Compound	Space group	Case	Theory	Remark	Result	experiment
Zr3Ni4As4	Pm	-	r2SCAN	-	formation energy -0.85 eV/atom	-
bismuth magnesium vanadium oxide BiMg<sub>2</sub>VO<sub>6</sub>	Pnma, #62	-	r2SCAN	-	electronic permittivity 3.77; lowest optical vibration at Γ 37 cm⁻¹; highest vibration at Γ, with the longitudinal shift 977 cm⁻¹; mean frequency of the polar vibrations 105 cm⁻¹	-
lead cadmium oxide PbCd<sub>6</sub>O<sub>8</sub>	Fm-3m, #225	-	HSE06	-	calculated least direct gap 1.28 eV; calculated band gap with spin-orbit coupling 1.27 eV	-
KBaBi2O6	I-42m	-	r2SCAN	-	density 7.36 g/cm³; energy above competing phases -3 meV/atom; cohesive energy 4.08 eV/atom; states at Fermi level 0.07 per eV per atom	-
copper vanadium oxide CuV<sub>2</sub>O<sub>6</sub>	P-1, #2	gap: HSE06, wavelength: 589, thickness: 500	r2SCAN+U with independent particles and HSE06's gap	-	spread of the onset of absorption between polarisations 0.13 eV; absorption coefficient at 589 nm 0.00 per μm; limiting solar efficiency of a film 500 nm thick 0.4 %; electronic permittivity by independent particles 4.85; Abbe number 17.9	-
niobium vanadium oxide NbV<sub>2</sub>O<sub>7</sub>	Pa-3, #205	-	r2SCAN	-	mean ε2 of the transitions between bands from 800 to 2500 nm 3.5; mean absorption of a small sphere in water from 700 to 1350 nm 14.1 μm² per μm³; mean absorption of a small sphere in water from 400 to 700 nm 1.8 μm² per μm³	-
Ga2 K2 O7 Sb2	P-3m1, #164	-	DD-r2SCANH with spin-orbit coupling	-	excess of the least direct gap over the band gap by DD-r2SCANH 0.33 eV	-
fcc In	-	spin-orbit: if heavy	r2SCAN	-	logarithmic mean energy of the phonons that couple 4.5 meV; London penetration depth without defects in r2SCAN, with any correction for spin-orbit coupling 29 nm; coherence length without defects in r2SCAN, with any correction for spin-orbit coupling 128 nm; spread of the superconducting gap over the Fermi surface in r2SCAN, with any correction for spin-orbit coupling 26 %; product of λ and the phonons' mean square energy in r2SCAN, with any correction for spin-orbit coupling 63 meV²	-
strontium niobium oxide Sr<sub>4</sub>Nb<sub>2</sub>O<sub>9</sub>	P6<sub>3</sub>/m, #176	(10-13) slab	r2SCAN	may be polar	surface energy 1.04 J/m2	-
Ag2 Sb1 Te1	P-6m2, #187	-	r2SCAN+rVV10	-	volume 24.1 Å³/atom	-
barium calcium tin nitride Ba<sub>2</sub>CaSn<sub>2</sub>N<sub>2</sub>	P2<sub>1</sub>/m, #11	-	phonons alone in r2SCAN, at 300 K	-	mean free path of electrons at 300 K in r2SCAN 10.7 nm	-
barium rhodium silicide BaRh<sub>2</sub>Si<sub>9</sub>	C2/c, #15	start: HSE06	G0W0@HSE06 (with r2SCAN's spin-orbit coupling added)	-	least direct gap by G0W0 from HSE06 with spin-orbit coupling 0.64 eV; excess of the least direct gap over the band gap by G0W0 from HSE06 with spin-orbit coupling 0.20 eV	-
titanium chromium aluminum carbide TiCr<sub>3</sub>Al<sub>2</sub>C<sub>2</sub>	P3m1, #156	-	r2SCAN	-	largest atomic moment 1.44 μB; magnetisation 0.00 T; size of the spin polarisation at Fermi level 0.00 %; lead of parallel spins over the best other order -54 meV per magnetic atom	-
Cr1 Mg1 O12 P3 Ti1	R3c, #161	-	r2SCAN+U	without scattering by spins	lattice thermal conductivity along a at 300 K by the Boltzmann equation in r2SCAN+U 4.27 W/(m K); lattice thermal conductivity along b at 300 K by the Boltzmann equation in r2SCAN+U 4.27 W/(m K); lattice thermal conductivity along c at 300 K by the Boltzmann equation in r2SCAN+U 3.89 W/(m K); lattice thermal conductivity in its best direction at 300 K by the Boltzmann equation in r2SCAN+U 4.27 W/(m K); mean lattice thermal conductivity with one isotope of each element at 300 K by the Boltzmann equation in r2SCAN+U 4.15 W/(m K)	-
V5Si3N	P63/mcm	-	r2SCAN	-	formation energy -0.78 eV/atom	-
potassium copper arsenide K<sub>2</sub>CuAs	Cmcm, #63	-	HSEsol, of the electrons alone, at long wavelengths	-	birefringence 0.403; refractive index 2.368	-
Al1 N1 O2 Zn2	Cmc2<sub>1</sub>, #36	-	HSE06	-	calculated least direct gap 3.34 eV	-
CuBS2	I-42d	-	AMSET without the carriers' screening of phonons (r2SCAN's bands fitted to HSE06's, with spin-orbit coupling)	-	share of polar phonons in the pure crystal's scattering of holes at 600 K 97 %; ratio of the best axis's peak power factor with holes at 600 K by AMSET to the worst axis's at that doping 1.8; peak power factor with holes at 600 K by AMSET along the best axis 44.6 μW/(cm K²); conductivity with 10¹⁹ holes per cm³ at 600 K by AMSET 26 S/cm; mobility with 10¹⁹ holes per cm³ at 600 K by AMSET 16 cm²/(V s)	-
intermetallic HfTaPd<sub>6</sub>	P4/mmm, #123	-	PBEsol	-	bulk modulus 218 GPa	-
SrTi6O13	P-1	-	r2SCANh	-	calculated band gap 4.10 eV	-
Ge2 O7 Sr2 Zn1	P-42<sub>1</sub>m, #113	-	the Bethe-Salpeter equation (on r2SCAN's bands, from G0W0's gap)	-	calculated photon energy of the first bright exciton (counted from G0W0's gap) 5.43 eV	-
intermetallic ScHf<sub>5</sub>	P-62m, #189	-	isotropic Eliashberg theory in r2SCAN	-	superconducting temperature by isotropic Eliashberg theory in r2SCAN 0.0 K	-
magnesium niobium nitride Mg<sub>2</sub>NbN<sub>3</sub>	P2<sub>1</sub>/c, #14	temperature: 300	r2SCAN	-	lattice thermal conductivity in its best direction at 300 K by the Boltzmann equation in r2SCAN 7.37 W/(m K); mean lattice thermal conductivity with one isotope of each element at 300 K by the Boltzmann equation in r2SCAN 6.89 W/(m K); share of the heat-carrying phonons' scattering that is by four-phonon collisions at 300 K by the Boltzmann equation in r2SCAN 6.5 %; free path beyond which half of the heat is carried at 300 K by the Boltzmann equation in r2SCAN 58.2 nm; lattice thermal conductivity along a at 300 K by the Boltzmann equation in r2SCAN 6.47 W/(m K); lattice thermal conductivity along b at 300 K by the Boltzmann equation in r2SCAN 7.37 W/(m K)	-
As3 Cl1 Mn5 O12	P6<sub>3</sub>/m, #176	-	r2SCAN+U	-	volume 12.6 Å³/atom	volume 12.53 Å³/atom (296 K, diffraction)
wolframite-type ScTaO<sub>4</sub>	-	-	r2SCANh	-	volume 11.6 Å³/atom	-
molybdenum boride Mo<sub>5</sub>B<sub>6</sub>	Cmmm, #65	-	anisotropic Eliashberg theory in r2SCAN	-	superconducting temperature by anisotropic Eliashberg theory in r2SCAN, with any correction for spin-orbit coupling 9.3 K	-
Na2SiS3	Cmc21	-	r2SCAN+rVV10	-	formation energy -1.15 eV/atom	-
titanium indium oxide Ti<sub>6</sub>In<sub>2</sub>O	C2/m, #12	(001) slab	r2SCAN	-	work function 4.35 eV	-
C3 O1 Zr4	Cmmm, #65	-	r2SCAN, with independent particles	-	film's extinction coefficient k at 193 nm 1.81; film's refractive index n at 193 nm 2.25; thickness for an optical density of 3 at 193 nm 58 nm	-
intermetallic Hf<sub>3</sub>Ti<sub>2</sub>Al<sub>3</sub>	P6<sub>3</sub>/mcm, #193	-	r2SCAN	-	magnetic moment 0.00 μB/atom	-
magnesium aluminum sulfide Mg<sub>2</sub>Al<sub>2</sub>S<sub>5</sub>	P-3m1, #164	temperature: 300	Boltzmann equation in the hybrid HSE06+D3	-	mean lattice thermal conductivity at 300 K by the Boltzmann equation in HSE06 11.89 W/(m K); lattice thermal conductivity in its worst direction at 300 K by the Boltzmann equation in HSE06 2.19 W/(m K); ratio of the best direction's lattice thermal conductivity to the worst's at 300 K by the Boltzmann equation in HSE06 7.64; mean width of the phonons, as a share of their frequency, at 300 K by the Boltzmann equation in HSE06 1.20 %; share of the lattice thermal conductivity that is tunnelling between modes at 300 K by the Boltzmann equation in HSE06 1.64 %	-
lanthanum indium telluride La<sub>2</sub>InTe	Cmcm, #63	temperature: 300, mass of: La, mass: 40.0	Boltzmann equation in the hybrid HSE06, with La's mass set to 40	-	mean width of the phonons, as a share of their frequency, at 300 K by the Boltzmann equation in HSE06, with one element's mass changed 0.92 %; share of the lattice thermal conductivity that is tunnelling between modes at 300 K by the Boltzmann equation in HSE06, with one element's mass changed 1.40 %; share of the heat-carrying phonons' scattering that is by four-phonon collisions at 300 K by the Boltzmann equation in HSE06, with one element's mass changed 12.5 %; free path beyond which half of the heat is carried at 300 K by the Boltzmann equation in HSE06, with one element's mass changed 87.1 nm	-